{"compound": "rhombohedral Al1 Cs2 H6 Na1", "space_group": "R3̄m", "method": "DFT (r2SCAN)", "theoretical smallest direct gap [eV]": 3.27}
{"compound": "kalsilite-type KFeSiO₄", "method": "hybrid DFT (HSE06)", "theoretical smallest direct gap [eV]": 4.62}
{"compound": "monoclinic Br4 Li1 Ti1", "space_group": "P2/m", "method": "hybrid DFT (HSE06)", "theoretical smallest direct gap [eV]": 2.80}
{"compound": "trigonal Ca10 O26 P6", "space_group": "P3̄", "method": "DFT (r2SCAN)", "theoretical smallest direct gap [eV]": 3.63}
{"compound": "hexagonal K1 O2 Yb1", "space_group": "P6₃/mmc", "method": "DFT (r2SCAN)", "theoretical smallest direct gap [eV]": 0.88, "theoretical band gap including spin-orbit coupling [eV]": 0.38}
{"compound": "monoclinic C₂₀H₁₅AuN₂Sn", "space_group": "C2/c", "method": "hybrid DFT (HSE06)", "theoretical smallest direct gap [eV]": 4.88, "theoretical band gap including spin-orbit coupling [eV]": 4.77, "theoretical spin-orbit-corrected direct band-gap energy [eV]": 4.80}
{"compound": "trigonal Co2 O6 Pa1", "space_group": "P3̄1m", "method": "hybrid DFT (HSE06)", "theoretical smallest direct gap [eV]": 2.25, "theoretical band gap including spin-orbit coupling [eV]": 2.18}
{"compound": "orthorhombic Bi2 Ca1 Sr1 Zn1", "space_group": "Cmc2₁", "method": "hybrid DFT (HSE06)", "theoretical smallest direct gap [eV]": 0.42, "theoretical band gap including spin-orbit coupling [eV]": 0.00}
{"compound": "monoclinic (NH₄)₂SrFe(CN)₆·2H₂O", "space_group": "C2/c", "method": "hybrid DFT (HSE06)", "theoretical smallest direct gap [eV]": 5.95, "theoretical band gap including spin-orbit coupling [eV]": 5.87}
{"compound": "orthorhombic Bi1 Ca2 Cd1 P1", "space_group": "Cmc2₁", "method": "hybrid DFT (HSE06)", "theoretical smallest direct gap [eV]": 0.95, "theoretical band gap including spin-orbit coupling [eV]": 0.67, "theoretical spin-orbit-corrected direct band-gap energy [eV]": 0.71}
{"compound": "orthorhombic F3 K1", "space_group": "P2₁2₁2₁", "method": "DFT (r2SCAN)", "theoretical smallest direct gap [eV]": 2.85}
{"compound": "orthorhombic Br5 K1 Rb4", "space_group": "Immm", "method": "hybrid DFT (HSE06)", "theoretical smallest direct gap [eV]": 5.54, "theoretical band gap including spin-orbit coupling [eV]": 5.37, "theoretical spin-orbit-corrected direct band-gap energy [eV]": 5.37}
{"compound": "RbCo2SbBr8", "space_group": "R-3", "method": "hybrid DFT (HSE06)", "theoretical smallest direct gap [eV]": 3.30, "theoretical band gap including spin-orbit coupling [eV]": 3.16}
{"compound": "tetragonal K1 Li1 S5 U2", "space_group": "I4/mcm", "method": "hybrid DFT (HSE06)", "theoretical smallest direct gap [eV]": 1.85}
{"compound": "rhombohedral F6 Mg1 Ru1", "space_group": "R3̄", "method": "DFT (r2SCAN)", "theoretical smallest direct gap [eV]": 0.74}
{"compound": "tetragonal Ge1 O4 Po1", "space_group": "I4₁/amd", "method": "hybrid DFT (HSE06)", "theoretical smallest direct gap [eV]": 4.74, "theoretical band gap including spin-orbit coupling [eV]": 3.48, "theoretical spin-orbit-corrected direct band-gap energy [eV]": 3.57}
{"compound": "tetragonal In2 Po1 S2", "space_group": "I4₁md", "method": "hybrid DFT (HSE06)", "theoretical smallest direct gap [eV]": 2.08, "theoretical band gap including spin-orbit coupling [eV]": 1.69, "theoretical spin-orbit-corrected direct band-gap energy [eV]": 1.71}
{"compound": "monoclinic Ba2 Eu1 O6 Po1", "space_group": "C2/m", "method": "hybrid DFT (HSE06)", "theoretical smallest direct gap [eV]": 0.53}
{"compound": "BaSr(CN2)I2", "space_group": "Cm", "method": "hybrid DFT (HSE06)", "theoretical smallest direct gap [eV]": 4.91, "theoretical band gap including spin-orbit coupling [eV]": 4.65, "theoretical spin-orbit-corrected direct band-gap energy [eV]": 4.78}
{"compound": "KVOF4", "space_group": "P21/c", "method": "hybrid DFT (HSE06)", "theoretical smallest direct gap [eV]": 5.44, "theoretical band gap including spin-orbit coupling [eV]": 5.44}
{"compound": "tetragonal F4 O5 Sr3 Ti2", "space_group": "I4/mmm", "measured": "band gap = 3.51 eV (powder, 295 K, diffuse reflectance)", "method": "GW (G0W0@r2SCAN)", "theoretical smallest direct gap [eV]": 4.24, "quasiparticle weight at the valence band maximum": 0.73, "CBM quasiparticle weight Z": 0.75, "theoretical band gap including spin-orbit coupling [eV]": 3.52, "theoretical spin-orbit-corrected direct band-gap energy [eV]": 4.22}
{"compound": "orthorhombic Be1 Cs1 Te3 Y1", "space_group": "Cmcm", "method": "hybrid DFT (HSE06)", "theoretical smallest direct gap [eV]": 2.10, "theoretical band gap including spin-orbit coupling [eV]": 1.77, "theoretical spin-orbit-corrected direct band-gap energy [eV]": 1.90}
{"compound": "rhombohedral C2 Na2 O6 Sr1", "space_group": "R3̄", "method": "hybrid DFT (HSE06)", "theoretical smallest direct gap [eV]": 6.56, "theoretical band gap including spin-orbit coupling [eV]": 6.14}
{"compound": "monoclinic chromium tritelluride", "space_group": "P2₁/c", "measured": "CrTe3 (P21/c): band gap = 0.9 eV (monolayer, film, approximate, MBE-grown)", "method": "hybrid DFT (HSE06)", "theoretical smallest direct gap [eV]": 0.90, "theoretical band gap including spin-orbit coupling [eV]": 0.85}
{"compound": "hexagonal B9 Ba3 O18 Sc1", "space_group": "P6₃/m", "method": "hybrid DFT (HSE06)", "theoretical smallest direct gap [eV]": 7.49, "theoretical band gap including spin-orbit coupling [eV]": 7.31}
{"compound": "monoclinic Ba1 Eu1 I4", "space_group": "C2/c", "method": "hybrid DFT (HSE06)", "theoretical smallest direct gap [eV]": 3.74, "theoretical band gap including spin-orbit coupling [eV]": 3.42}
{"compound": "rhombohedral Co2 F6 Mg1", "space_group": "R3", "method": "hybrid DFT (HSE06)", "theoretical smallest direct gap [eV]": 4.80}
{"compound": "Na2PbMnCl6", "space_group": "R3", "method": "hybrid DFT (HSE06)", "theoretical smallest direct gap [eV]": 4.87, "theoretical band gap including spin-orbit coupling [eV]": 4.08}
{"compound": "monoclinic Hf1 Rb2 Se6 U2", "space_group": "C2/m", "method": "hybrid DFT (HSE06)", "theoretical smallest direct gap [eV]": 0.99}
{"compound": "C18H14Te", "space_group": "C2/c", "method": "hybrid DFT (HSE06)", "theoretical smallest direct gap [eV]": 3.27, "theoretical band gap including spin-orbit coupling [eV]": 3.28, "theoretical spin-orbit-corrected direct band-gap energy [eV]": 3.29}
{"compound": "orthorhombic Ca1 Se4 Y2", "space_group": "Pnma", "method": "hybrid DFT (HSE06)", "theoretical smallest direct gap [eV]": 1.94, "theoretical band gap including spin-orbit coupling [eV]": 1.87}
{"compound": "monoclinic Ni1 Se3 Sr1 Y1", "space_group": "C2/m", "method": "hybrid DFT (HSE06)", "theoretical smallest direct gap [eV]": 1.43}